When Sc3N2 (P-3m1) (+0.5% biaxial strain in the (0001) plane) is calculated with PET-OMat-S (machine-learned potential), the energy relative to the unstrained structure is 0.719 meV per atom and the direction-averaged in-plane stress σip (positive for tension) is 1.611 GPa. We ran DFT (r2SCAN) on ilmenite-type LiNbO3 (-0.5% biaxial strain in the (0001) plane) and found that its cell volume per atom is 11.0 Å^3/atom. Measurements on unstrained LiNbO3 (R-3) find a volume of 11.26 Å³/atom (diffraction). We ran PET-OMat-S (machine-learned potential) on Ga2AlAsSb2 (Imm2) and found that its elastic-constant Debye temperature TD is 277.1 K. When Ta2Ti2CN (P3m1) is calculated with DFT (PBEsol) (remark: doubtful: the cell is unstable against strain in DFT), the elastic tensor component C11 is 422.7 GPa, the elastic tensor component C12 is 129.4 GPa, the elastic tensor component C13 is 106.9 GPa, the elastic tensor component C33 is 410.2 GPa and the elastic tensor component C44 is -230.1 GPa.